Simulation summary

Within r²SCAN, a neutral scandium-on-zinc antisite in Zn₄PdSc [F-43m] (24-atom cell) is found to have a mean radial shift ⟨Δr⟩ of the defect's first neighbours (negative if inward) of 0.074 Å and a maximum host-atom displacement of 0.125 Å.
The (010) surface of InGa3AlP5 [Cm] (7.8 Å film) was studied in r²SCAN, where its E_surf equals 0.86 J m⁻².
PbSn3Te4 [Cmmm] was studied in WC, where its cell volume per atom equals 32.2 Å3/atom.
Al₂SrAs₂ (11-20) [P6₃/mmc] (4.0 Å film) was studied in GW (G₀W₀@r2SCAN), where its calculated smallest direct gap equals 2.101 eV.
MoTiV₂O₈ (010) [Immm] (9.8 Å film) was studied in DFT-LDA (remark: doubtful), where its work function Φ equals 5.13 eV.
perovskite-type Rh₃CeB was studied in GGA-PBEsol, where its lattice parameter a equals 4.178 Å, its calculated density equals 10.47 g/cc, its mean nearest-neighbor separation equals 2.262 Å and its average bond length from Rh to its 2 closest atoms equals 2.089 Å. When Rh3CeB (Pm-3m) is measured, a = 4.18 Å (polycrystal, powder X-ray diffraction).
Within BEEF-vdW, NbZr₃C₂N₂ (11-20) [R-3m] (6.4 Å film) (remark: doubtful: it includes the strain energy of another functional's geometry) is found to have an E_surf of 2.93 J m⁻².
BaGdCl5 [C2/c] was studied in HSE, where its calculated max. energy gap near EF equals 5.239 eV, its calculated occupied-unoccupied gap equals 5.239 eV and its largest on-site spin moment equals 7.003 μB.
Within GGA-PBEsol, the (11-20) surface of KBiTe2 [R-3m] (9.0 Å film) is found to have an ionization potential of 4.61 eV.
Within HSE, Se substituting for O (site 1 of 3) in Sr2SnO4 [P42/ncm] (1 in 16) is found to have an energy of substitution of 4.78 eV.
Within HSE, Zn₄MgSe₄Te (100) [Imm2] (8.2 Å film) is found to have a CBM depth below vacuum of 3.41 eV.
An ultrathin sheet of Ga₂TeS [C2/m] (1 layer) was studied in r2SCAN+D3(BJ), where its CBM effective mass equals 0.22 m0.
La substituting for Sc (13-fold site) in Sc5P4O [I4] (1 in 15) was studied in GGA-PBEsol, where its energy of substitution equals 0.75 eV.
LuHOS [P2₁/m] was studied in r²SCAN, where its formation energy from the elements equals -2.24 eV per atom.
The (001) surface of Sc2Zr2N3 [C2/m] (10.9 Å film) was studied in r²SCAN, where its E_surf equals 2.08 J m⁻².
Within r²SCAN, cadmium incorporated on the bismuth sublattice in Bi₃Ca₅ [P6₃/mcm] (1 in 12) is found to have a lattice parameter a of 9.228 Å, a unit-cell edge length c of 7.055 Å, a doped-site bond distance d_avg, averaged over the 11 nearest neighbours of 3.497 Å and a lattice volume change on a per-atom basis of 0.105 %.